Calculated properties

1. CdZn4S2Se3 (Imm2): r2SCAN0 volume 22.5 Å³/atom
2. K3TaSe3Te (Cmc2_1): DFT-HSE06 volume 35.3 Å³/atom
3. C4H3BrN2 (P2_1/c), at 4 GPa: PET-OMat-S+D3(BJ) (machine-learned potential) volume 10.1 Å³/atom; vs experimental value: C4H3BrN2 (P21/c) at ambient pressure: volume = 12.61 Å³/atom (193 K, diffraction)
4. PbCdSTe (R3m): DFT-PBEsol volume 26.2 Å³/atom
5. K2MgCl2I2 (I4/mmm), at 1 GPa: DFT-HSE06 volume 31.0 Å³/atom
6. BaCu2AlS4 (barium copper aluminum sulfide) (I-42m): DFT-r2SCAN volume 21.0 Å³/atom
7. MgCd3SSe3 (P3m1): DFT-PBEsol volume 26.9 Å³/atom
8. Li2SnGeS4 (Cm): DFT-r2SCAN volume 21.6 Å³/atom
9. intermetallic NbCr2Rh3 (Pmma): DFT-PBE volume 14.3 Å³/atom
10. Ba3FeSn2O9 (barium iron tin oxide) (P-3m1), at 2.5 GPa: DFT-PBEsol volume 13.2 Å³/atom
11. Bi2OS2 (P4/nmm), at 2 GPa: r2SCAN+D3(BJ) volume 21.1 Å³/atom
12. NaTiSe4 (sodium titanium selenide) (P2_1/c), +2% biaxial strain in the (010) plane: DFT-r2SCAN volume 25.4 Å³/atom; vs experimental value: unstrained NaTiSe4 (P21/c): volume = 23.86 Å³/atom (diffraction)
13. C2H18CdN2O12S2 (P-1): PET-OMAD-S+D3(BJ) (machine-learned potential) volume 8.7 Å³/atom; vs experimental value: volume = 9.09 Å³/atom (293 K, diffraction)
14. C4H10N2O2 (Pnma): HSE06+D3 volume 9.4 Å³/atom; vs experimental value: volume = 10.03 Å³/atom (293 K, diffraction)
15. intermetallic Mo2Cu3Ni3 (P-6m2): DFT-PBEsol volume 12.0 Å³/atom
16. Ga5Al3AsSb7 (Pmm2): DFT (LDA) volume 27.6 Å³/atom